We ran GGA-PBEsol on the (11-20) surface plane of VGe2Sb (R3m, No. 160) (5.4 Å film) and found that its work function is 4.30 eV. When a thin (100)-oriented layer of CoIrGeSi (about 14 Å thick (on the ordered crystal's own axes), with Ti for the outermost Ge) is calculated with r²SCAN, the work function is 3.92 eV. We ran r²SCAN+rVV10+SOC on an atomically thin sheet of B2CTe (R3m, No. 160) (2 layers) (remark: doubtful) and found that its work function is 4.22 eV. When the (100) surface plane of Ni2CoSi6 (Immm, No. 71) (3.8 Å film) is calculated with r²SCAN, the work function is 4.71 eV. We ran r²SCAN+D3(BJ) on a sheet of WHfSe4 (Cm) (1 layer) and found that its work function is 5.76 eV. When Pb substituting for In in a sheet of InGaSe2 (1 in 9) is calculated with GGA-PBE (remark: doubtful), the work function is 4.72 eV. Measurements on TaS2 (P-3m1) find a work function of 5.2 eV. When a sheet of 1T-TaS2 (P-3m1) (2 layers) is calculated with DFT-LDA, the work function is 5.35 eV. We ran GGA-PBE on a thin (001)-oriented layer of Pt4Ru (about 14 Å thick ({110} on the underlying cubic axes), with Au for the outermost Pt) and found that its work function is 4.57 eV. We ran GGA-PBE on the (110) surface of HfNbC2 (P4/mmm) (9.1 Å film) and found that its work function is 3.50 eV. When a thin (110)-oriented layer of GeSe2 (about 7 Å thick, with S for the outermost Se) is calculated with GGA-PBEsol, the work function is 4.89 eV. We ran GGA-PBEsol on the (110) surface of MnFePdSi (F-43m) (8.2 Å film) and found that its work function is 4.76 eV. When the (001) surface plane of PbGe5 (C2/m, No. 12) (9.8 Å film) is calculated with GGA-PBE, the work function is 4.55 eV. We ran GGA-PBEsol on the (100) surface plane of Pt2CeSi2 (P4/nmm, No. 129) (8.4 Å film) and found that its work function is 4.12 eV. We ran r²SCAN on the (11-20) surface plane of AlAgCo (P3m1, No. 156) (5.6 Å film) and found that its work function is 4.15 eV. We ran GGA-PBE on the (11-20) surface plane of MoNaO2 (R-3m, No. 166) (7.1 Å film) and found that its work function is 2.32 eV. We ran GGA-PBEsol on a thin (100)-oriented layer of AlGa2Ta (about 8 Å thick, with Tl for the outermost Al) and found that its work function is 4.42 eV. We ran GGA-PBE on the (010) surface plane of AlTiAs (Fdd2, No. 43) (6.7 Å film) and found that its work function is 3.93 eV. We ran r²SCAN on the (010) surface plane of WTa2CN2 (Amm2, No. 38) (4.4 Å film) and found that its work function is 4.12 eV. Experimentally, CoSi2 (Fm-3m) has a work function of 4.4 eV (approximate mid-value of reported values). We ran DFT-LDA on the (111) surface plane of fluorite-type CoSi2 (18.4 Å film) and found that its work function is 5.26 eV. When the (010) surface of TiVO4 (Cmmm) (13.0 Å film) is calculated with RPBE, the work function is 5.18 eV. When the (100) surface of CoFe (Cmmm) (8.3 Å film) is calculated with GGA-PBEsol, the work function is 4.19 eV. When the (10-10) surface plane of ReMo (R-3m, No. 166) (6.4 Å film) is calculated with DFT-LDA, the work function is 4.73 eV. When the (100) surface plane of ordered W0.5Mo0.5Si2 (C2/m, No. 12) (3.9 Å film) is calculated with GGA-PBE, the work function is 4.47 eV. We ran GGA-PBEsol on the (11-20) surface of TaTiSi2 (R-3m) (7.1 Å film) and found that its work function is 4.57 eV. In the lab, TiSi2 (Fddd) shows a work function of 4 eV (approximate mid-value of reported values). We ran GGA-PBE on the (001) surface plane of C49-TiSi2 (8.9 Å film) and found that its work function is 4.49 eV. Measurements on V2O3 (R-3c) find a work function of 4.9 eV (average for clean surface). We ran DFT-LDA on the (0001) surface plane of corundum V2O3 (R-3c, No. 167) (4.7 Å film) and found that its work function is 3.35 eV. We ran optB88-vdW on the (100) surface plane of TiSi2-type TiGe2 (6.3 Å film) and found that its work function is 4.23 eV. When the (11-20) surface plane of CrNaSe2 (R-3m, No. 166) (7.3 Å film) is calculated with DFT-LDA, the work function is 4.26 eV. We ran r²SCAN on the (100) surface plane of WTa (Cmmm, No. 65) (8.0 Å film) and found that its work function is 3.97 eV. Measurements on NiSi (Pnma) find a work function of 4.82 eV. When the (001) surface plane of MnP-type NiSi (Pnma, No. 62) (11.0 Å film) is calculated with GGA-PBE, the work function is 4.25 eV. We ran GGA-PBE on a neutral Se-on-S antisite in a sheet of ordered Ta0.5Nb0.5SSe (36-atom cell) and found that its work function is 4.94 eV. We ran DFT-LDA on the (10-10) surface plane of AlSc2 (P6_3/mmc, No. 194) (8.4 Å film) and found that its work function is 3.30 eV.